Computed values

r²SCAN, corrected for spin-orbit coupling gives CsBiGeS4 in P21/c a ΔEf of -0.73 eV atom⁻¹.
OFR2 predicts that livingstonite (HgSb₄S₈) has a calculated bandgap of 1.12 eV. When it is measured, the band gap is 1.68 eV (powder, diffuse reflectance absorption edge).
HSEsol predicts that Ba3Gd2P4S16 in Pbcn has a ΔEf of -1.35 eV atom⁻¹.
vdW-DF3-opt2 gives Zn2PN3 in Cmc21 a ΔEf of -0.51 eV atom⁻¹.